According to PBE0@PBE, a S-on-O substitution (S_O) in delafossite GaAgO2 (R-3m) (1 in 14) has a calculated max. energy gap near EF of 2.571 eV and a calculated HOMO-LUMO gap of 2.571 eV. Experiment gives undoped GaAgO2 (α, delafossite, R-3m) a band gap of 2.38 eV. According to PBEsol, CuCoCr (Imm2) has an average DOS within approximately ±0.2 eV of the Fermi level of 0.961 states/eV per atom and a ⟨vF⟩ of 2.452 10⁵ m/s. At the PBEsol level, Fe substituting for Zn in MgZn2O3 (I-4m2) (under -2.4% of biaxial strain in the (001) plane, 1 in 18) (remark: doubtful: the moment doesn't fit the electron count, so bands are partly filled on this k-mesh) shows a calculated max. energy gap near EF of 0.915 eV and a calculated HOMO-LUMO gap of 0.000 eV. In the lab, MgZn2O3 (alloy, P63mc) shows a band gap of 3.99 eV (film, optical transmission). According to SevenNet-l3i5 (machine-learned potential), the (010) SnBaO2 surface (P2_1/c) (10.9 Å film) has a surface energy σ of 0.13 J m⁻². According to PBEsol, the (111) L12-ordered PtFe3 surface (4.2 Å film) has a mean distance to the closest neighbouring atom of 2.572 angstrom, a film thickness t from the outermost nuclear positions of 2.134 angstrom and a shortest interatomic contact of 2.560 angstrom. At the PBE level, the (001) surface of AgCu2Sn (Cmcm) (11.0 Å film) shows a WF of 4.41 eV. At the PBE level, the (11-20) GeSiCSn surface (P3m1) (7.5 Å film) shows an E_vac − E_CBM of 4.39 eV. According to PBE, the (110) surface of Li2AgSn (Fm-3m) (4.5 Å film) has a WF of 3.35 eV. According to GFN1-xTB (tight binding), Ga2InP3 (Cmc2_1) has a volume per atom of 23.4 Å3/atom. At the r2SCAN+rVV10 level, the (10-10) surface of NiAl (R-3m) (7.1 Å film) shows an average DOS within approximately ±0.2 eV of the Fermi level of 0.516 states/eV per atom. At the PBE+D3(BJ) level, MoSeTe (C2/m) shows an E_form of -0.46 eV per atom. According to PBE, the (0001) surface of tistarite (Ti2O3) (9.3 Å film) has a WF of 2.60 eV. Experimentally, Ti2O3 (R-3c) has a work function of 3.9 eV (single crystal, (10-12) face, UHV cleaved). According to PBE, the (010) VTi2Zr2N5 surface (Immm) (4.4 Å film) (remark: not the ground state) has a mean distance to the closest neighbouring atom of 2.109 angstrom, a film thickness t from the outermost nuclear positions of 2.975 angstrom and a shortest interatomic contact of 2.051 angstrom. At the Stillinger-Weber (force field) level, CdZnSSe (I2_12_12_1) shows a volume per atom of 23.7 Å3/atom. At the HSE06@PBE level, BiSbSe2Te (P2/m) shows a calculated band gap of 0.70 eV. Experiment gives BiSbSe2Te (alloy, R-3m) a band gap of 0.26 eV (5 K, onset of infrared transmittance). At the PBEsol level, the (10-10) Al4NiIr2Ru surface (R-3m) (4.8 Å film) shows a calculated band gap of 0.00 eV. At the HSE06@PBE level, the (11-20) AlGaIn2P4 surface (P3m1) (10.1 Å film) shows an E_vac − E_CBM of 3.63 eV. At the PET-OMat-S+D3(BJ) (machine-learned potential) level, a neutral Se-on-Te antisite in In2Ga2Se3Te (P3m1) (32-atom cell, from the pure elements) shows an E_form of -0.67 eV. According to PBE, an In-on-Li substitution (In_Li) in ZnFe2LiAs2 (P4mm) (1 in 4) has an average DOS within approximately ±0.4 eV of the Fermi level of 0.631 states/eV per atom. At the r2SCAN level, NbTiC2 (P2/m) shows a calculated band gap of 0.00 eV. At the PET-OMat-S (machine-learned potential) level, Au3W (Fm-3m) (remark: doubtful: the cell and its end members may not have kept one structure) shows an enthalpy of mixing ΔH_mix with respect to pure Im-3m gold and Im-3m tungsten of 507.7 meV/atom. According to PET-OMAD-S (machine-learned potential), a neutral Au-site vacancy (V_Au) in AuHf2 (I4/mmm) (under -0.75% of biaxial strain in the (001) plane, 27-atom cell, Hf-rich) has an E_form of 0.74 eV. According to r2SCAN, the (110) TaTiSi4 surface (F222) (6.2 Å film) has a mean distance to the closest neighbouring atom of 2.437 angstrom, a film thickness t from the outermost nuclear positions of 5.637 angstrom and a shortest interatomic contact of 2.367 angstrom. According to LDA, the (11-20) SnPbSeTe surface (R3m) (8.8 Å film) has an ionization potential of 4.83 eV. At the PBEsol level, Al substituting for Zn in AuZnP3 (C2/m) (25% Al) shows a cell length a of 6.007 angstrom, a lattice parameter b of 14.74 angstrom, a lattice constant c of 4.620 angstrom, an average bond length at the dopant site (6 nearest neighbors) of 2.634 angstrom and a lattice volume change on a per-atom basis of -0.213 %. At the PBE+D3 level, a free-standing 2D crystal of Sb2SeTe2 (R3m) (1 layer) (remark: doubtful) shows an E_vac − E_CBM of 4.32 eV. At the rVV10 level, GeSb2Se2Te2 (Cm) shows a cell length a of 27.33 angstrom, a lattice parameter b of 4.221 angstrom, a lattice constant c of 7.306 angstrom, a mass density of 5.769 g/cm3, a mean distance to the closest neighbouring atom of 2.877 angstrom and a lattice angle β of the conventional cell of 95.05 deg. According to PET-OMat-S (machine-learned potential), a neutral Te-site vacancy (V_Te) in 2H-WTe2 (24-atom cell, Te-rich) (remark: doubtful: it includes the strain energy of another functional's geometry) has an E_form of 2.67 eV. According to PBE, Al3PtPd3Ge (R3) has an average DOS within approximately ±0.4 eV of the Fermi level of 0.224 states/eV per atom. At the PBE level, TiSiO4 (I-4m2) (under -1.5% of biaxial strain in the (001) plane (on the ordered crystal's own axes)) shows a calculated max. energy gap near EF of 3.999 eV and a calculated HOMO-LUMO gap of 3.999 eV. According to CHGNet 0.3.0 (machine-learned potential), ordered Mg0.5Zn0.5O (Pmc2_1) has a volume per atom of 12.3 Å3/atom. According to SevenNet-l3i5 (machine-learned potential), Be2Si2AsP3 (Pm) has a polycrystalline shear modulus in the Voigt-Reuss-Hill approximation of 43.64 GPa, a VRH-averaged elastic modulus E of 110.3 GPa, a highest zone-center phonon frequency of the computed cell of 615.1 cm^-1 and an alloy formation enthalpy from the R3m parent compounds BeSiP2 and BeSiAs2 of 14.21 meV/atom.